Computed values

## diamond cubic Sn
DFT-PBE results
remark: without LO-TO splitting
ω_max(Γ): 176 cm^-1
expt.: Sn (diamond cubic (alpha-Sn), Fd-3m): highest zone-centre phonon 198 cm⁻¹ (film, 300 K, Raman spectroscopy)

## Cs2AgTiF6 (Fm-3m)
r²SCAN+rVV10 results
remark: doubtful: it includes the strain energy of another functional's geometry
formation energy from the elements: -3.0 eV/atom

## MgZn2O3 (Cm), Cm ordering, 39% unlike pairs
MACE-MPA-0+D3(BJ) (machine-learned potential) results
mean atomic volume: 12 A^3/atom

## Ga4AlNAs4 (R3m)
SevenNet-0 (machine-learned potential) results
minimum optical phonon frequency ω_min at the Γ point (imaginary modes negative): 36.45 cm^-1

## wurtzite GaAs (P63mc), +2.4% axial strain in the [0001] direction
MACE-MPA-0 (machine-learned potential) results
energy difference ΔE with respect to the unstrained lattice: 5.110 meV atom⁻¹
σ_uniaxial (tensile > 0): 2.819 GPa

## Mg2Zn2SeTe3 (Fmm2)
PET-OMAD-S (machine-learned potential) results
K0: 43 GPa

## Ge4SSe2Te (Pm), +2.25% biaxial strain parallel to (001), zero out-of-plane strain
rVV10 results
calculated Eg (direct): 0.806 eV

## Mg2STe (P3m1), -2.4% biaxial strain parallel to (11-20)
PBEsol0 results
calculated bandgap energy: 2.9 eV

## Hf4CN3 (Cmmm), at the lattice parameters of Ti4CN3
DFT (LDA) results
density of electronic states g(E) within roughly 0.2 eV on either side of the Fermi level: 0.203 states/eV per atom

## HfZrSnSe6 (P3m1), at the lattice parameters of HfZrSnS6
PBE+D3(BJ) results
density of electronic states g(E) within roughly 0.2 eV on either side of the Fermi level: 0.137 states/eV per atom

## In2AlAs3 (Pm), +1.2% axial strain in the [100] direction
DFT-r2SCAN results
mean atomic volume: 27 A^3/atom

## Pd4GeSi (P-6m2)
DFT-PBE results
mean atomic volume: 15 A^3/atom